| crystal | symmetry | case | functional | remark | ε<sub>s</sub> | observed |
|---|---|---|---|---|---|---|
| TiSi<sub>3</sub>O<sub>8</sub> | Cmmm, no. 65 | with the lattice vectors of GeSi<sub>3</sub>O<sub>8</sub> | DFT (PBEsol) | - | 21 | - |
| ilmenite CdTiO3 | R-3 | -1% biaxial strain in the (0001) plane | DFT (PBEsol) | - | 21 | unstrained CdTiO3 (R-3): static permittivity = 20 (powder, along c, infrared reflectance) |
| GeSi<sub>3</sub>O<sub>8</sub> | C2/m, no. 12 | - | DFT (PBEsol) | - | 12 | - |
| InGaAlN<sub>3</sub> | P3m1, no. 156 | - | DFT (PBE) | doubtful | 12 | - |
| ZrTiN2Cl2 | Pmm2 | - | PBE+D3(BJ) | doubtful | 55 | - |
| Pd<sub>3</sub>P<sub>2</sub>S<sub>8</sub> | P-3m1, no. 164 | -1.5% [1-100] uniaxial strain | PBE+D3(BJ) | - | 8 | - |
| NaK<sub>3</sub>S<sub>2</sub> | Fd-3m, no. 227 | with the lattice vectors of NaAg<sub>3</sub>S<sub>2</sub> | DFT (LDA) | doubtful | 8 | - |
| ZrCl4 | P2/c | on the lattice of SnCl4 | PBE+D3(BJ) | - | 6 | - |
| AlIn3P4 | P-43m | +1% uniaxial strain along [110] | DFT (PBEsol) | doubtful | 13 | - |
| YGaAlN<sub>3</sub> | P3m1, no. 156 | - | DFT (PBE) | - | 148 | - |
| Li2CdSnS4 | Pmn21 | +2.4% biaxial strain in the (001) plane | DFT (PBEsol) | - | 8 | - |
| zinc-blende AlN | - | -0.75% [111] uniaxial strain | DFT (PBE) | - | 8 | AlN (F-43m): static permittivity = 8.07 (film, from the ellipsometric dielectric function) |
| K<sub>4</sub>ZnP<sub>2</sub> | R-3m, no. 166 | ε<sub>biax</sub> = +1% in the (0001) plane | DFT (PBEsol) | doubtful | 9 | - |
| BeZnSe<sub>2</sub> | I-42d, no. 122 | - | DFT (PBE) | - | 9 | - |
| Li<sub>2</sub>HOCl | Pnma, no. 62 | - | DFT (PBEsol) | - | 4 | - |
| rutile GeO<sub>2</sub> | P4<sub>2</sub>/mnm, no. 136 | P = 10 GPa | DFT (PBEsol) | - | 13 | GeO2 (P42/mnm) at ambient pressure: static permittivity = 14.5 (single crystal, in the basal plane, infrared reflectance) |
| SnF<sub>4</sub> | I4/mmm, no. 139 | - | PBE+D3(BJ) | - | 9 | - |
| half-Heusler TiCoSb | - | - | DFT (PBE) | - | 32 | - |
| tetragonal MgH<sub>2</sub> | - | - | DFT (PBE) | - | 10 | - |
| MgZnO<sub>2</sub> | R-3m, no. 166 | - | DFT (PBEsol) | - | 16 | - |
| α-quartz SiO<sub>2</sub> | - | - | DFT (LDA) | - | 5 | static permittivity = 4.34 (quartz) |
| Ti<sub>2</sub>Si<sub>3</sub>C<sub>5</sub> | P3m1, no. 156 | - | DFT (PBEsol) | doubtful | 18 | - |
| wurtzite GaP | - | - | DFT (PBEsol) | doubtful | 12 | GaP (F-43m): static permittivity = 10.75 (low temperature) |
| Ba<sub>2</sub>YNbO<sub>6</sub> | Fm-3m, no. 225 | ε<sub>biax</sub> = +1% in the (111) plane | DFT (PBEsol) | - | 92 | unstrained Ba2YNbO6 (Fm-3m): static permittivity = 29 (ceramic, 300 K, at 4.9 GHz) |
| HfSi3O8 | C2/m | - | DFT (PBE) | - | 34 | - |
| hexagonal LiO | P63/mmc | +1.6% uniaxial strain along [11-20] | DFT (PBE) | - | 10 | - |
| Sc<sub>3</sub>InGa<sub>2</sub>N<sub>6</sub> | P3m1, no. 156 | ε<sub>biax</sub> = -3.6% in the (0001) plane | DFT (r2SCAN) | - | 35 | - |
| berlinite (AlPO<sub>4</sub>) | P3<sub>1</sub>21, no. 152 | - | DFT (LDA) | - | 5 | static permittivity = 4.62 (berlinite, single crystal, along c, constant stress) |
| GaAl<sub>4</sub>P<sub>5</sub> | Imm2, no. 44 | P = 1.5 GPa | DFT (PBEsol) | - | 11 | - |
| AlBP<sub>2</sub> | P-4m2, no. 115 | - | RPBE+D3 | doubtful | 11 | - |
| InAlO3 | P63/mmc | at 1.5 GPa | DFT (PBEsol) | - | 10 | - |
| Cu<sub>2</sub>InGaO<sub>4</sub> | P-3m1, no. 164 | - | DFT (PBE) | doubtful | 10 | - |